Calculations on Y4BiAsO4 [C2/m] (-3% uniaxial strain along [010]) with MACE-MPA-0 (machine-learned potential) yield a volume of 19.4 Å^3/atom.
With DFT (PBEsol), we obtain for rock-salt ScN [Fm-3m] (-2% biaxial strain in the (001) plane) a minimum optical phonon frequency ω_min at the Γ point (imaginary modes negative) of 251.5 cm⁻¹.
With DFT (PBE), we obtain for Cd2MnZnSe4 [Cm] a ΔEf of -0.58 eV/atom.
With PBE+D3(BJ), we obtain for ordered Cd0.5Zn0.5S [P-4m2] (+2.25% biaxial strain in the (001) plane) a computed minimum direct band gap of 1.532 eV.
With DFT (PBEsol), we obtain for ordered InP0.5As0.5 [P-4m2] a volumetric mass density of 5.231 g/cc, an average nearest-neighbour interatomic distance of 2.572 angstrom, an a-axis lattice constant of 4.224 angstrom, a lattice parameter c of 5.970 angstrom and a shortest In nearest-neighbor distance of 2.558 angstrom.
Experimentally, MnO2 (P42/mnm) has a band gap of 0.26 eV (powder). Calculations on β-manganese dioxide [P4_2/mnm] with LDA+U yield a computed E_gap of 0.28 eV.
Calculations on Hg2TeS [Imma] with DFT (PBE) yield a volume of 45.2 Å^3/atom.
Calculations on ordered Ge0.125Si0.875 [R3] (-1% biaxial strain in the (0001) plane) with Tersoff (force field) yield a volume of 18.4 Å^3/atom.
With DFT (r2SCAN), we obtain for Ti2NCl [P-6m2] (remark: doubtful: it includes the strain energy of another functional's geometry) a ΔEf of -1.19 eV/atom.
With PET-MAD-S 1.6 (machine-learned potential), we obtain for ordered Hf0.5Zr0.5N [P4mm] (-2% biaxial strain in the (001) plane) a volume of 11.5 Å^3/atom.
Experiment gives CsF (Fm-3m) a volume of 27.11 Å³/atom (diffraction). With DFT (LDA), we obtain for B1 cesium fluoride a volume of 24.7 Å^3/atom.
Calculations on CdSnS2 [R3m] with PET-OMAD-S+D3(BJ) (machine-learned potential) (remark: without LO-TO splitting) yield a highest Γ-point phonon frequency of 306 cm⁻¹.
Calculations on Ga3PAs2 [P3m1] with PBE+D3(BJ) yield a ΔEf of -0.32 eV/atom.
With DFT (PBE), we obtain for Sr2HfTiO6 [P4/mmm] (remark: doubtful) a directionally averaged hole effective mass (harmonic mean) of 1.221 m_0.
With PET-MAD-S 1.6+D3(BJ) (machine-learned potential), we obtain for ZrTiO4 [Pc] (+0.75% uniaxial strain along [100]) an E(ε) − E(0) of 0.487 meV atom⁻¹ and a uniaxial stress σ (positive in tension) of 1.916 GPa.
Calculations on SrPtSb [P-6m2] (+0.75% biaxial strain in the (0001) plane) with PBE+SOC yield a computed E_gap of 0.00 eV.
With PET-OMat-S (machine-learned potential), we obtain for Hf5CN4 [I4/m] (remark: without LO-TO splitting) a highest Γ-point phonon frequency of 606 cm⁻¹.
With rev-vdW-DF2, we obtain for ordered GeS0.5Se0.5 [Pmn2_1] (-1.6% biaxial strain in the (010) plane) a distance from S to its farthest first-shell neighbor of 2.478 angstrom and a lattice strain perpendicular to the (010) planes of 0.585 %.
Calculations on NiFe2 [C2/m] with DFT (PBEsol) yield a ΔEf of 0.05 eV/atom.
With SevenNet-l3i5 (machine-learned potential), we obtain for ScAsO4 [I-4] a ΔEf of -2.18 eV/atom.
Calculations on CsN3 (cesium azide) [P4/mmm] with DFT (PBEsol) yield an elastic tensor component C13 of 10.93 GPa, an elastic tensor component C33 of 51.71 GPa, an elastic tensor component C44 of 1.61 GPa and a Poisson's ratio (Hill) of 0.365.
Experiment gives NiSi (Pnma) a = 5.178, b = 3.331 Å (orthorhombic Pnma, Pnma setting, powder XRD, on the paper's own axes) and a density of 5.86 g/cm³ (B31 (MnP type)). With DFT (PBEsol), we obtain for MnP-type NiSi [Pnma] an a-axis lattice constant of 5.082 angstrom, a lattice parameter b of 3.376 angstrom, a lattice parameter c of 5.508 angstrom, a volumetric mass density of 6.100 g/cc and an average nearest-neighbour interatomic distance of 2.265 angstrom.
With DFT (LDA), we obtain for YAlN2 [R-3m] a volume of 11.0 Å^3/atom.
With DFT (PBE), we obtain for Ba3HfTi2O9 [P4/mmm] (+1% uniaxial strain along [001]) a computed minimum direct band gap of 1.910 eV.
With DFT (PBE), we obtain for ZnSc2Se4 [I-42m] (on the lattice of ZnIn2Se4) an average nearest-neighbour interatomic distance of 2.519 angstrom and a mean distance between the scandium site and the 4 closest atoms of 2.581 angstrom.
Calculations on ZrPtSe4 [P2/c] with HSE06@PBE yield a computed minimum direct band gap of 0.863 eV.
With PET-OMAD-S (machine-learned potential), we obtain for Ga7AlN2As6 [R3] a ΔEf of -0.20 eV/atom.
With DFT (PBEsol), we obtain for normal spinel Mg2TiO4 [Fd-3m] a volume of 10.5 Å^3/atom.
Calculations on LuTaO4 [P-4m2] with GW (G0W0 from PBE) (remark: doubtful) yield a computed minimum direct band gap of 2.584 eV.
Calculations on L11 PtCu [R-3m] (+2% uniaxial strain along [0001]) with DFT (r2SCAN) yield an electronic density of states near the Fermi level (within about 0.2 eV) of 0.392 states/eV per atom and an avg. Fermi velocity vF of 8.146 10⁵ m/s.
Calculations on SnSi5C6 [P3m1] with DFT (PBE) yield an a-axis lattice constant of 3.176 angstrom, a lattice parameter c of 15.68 angstrom, a volumetric mass density of 4.015 g/cc and an average nearest-neighbour interatomic distance of 1.907 angstrom.
With DFT (PBE), we obtain for L21 Ni2CuSn an electronic density of states near the Fermi level (within about 0.2 eV) of 0.563 states/eV per atom and an avg. Fermi velocity vF of 6.061 10⁵ m/s.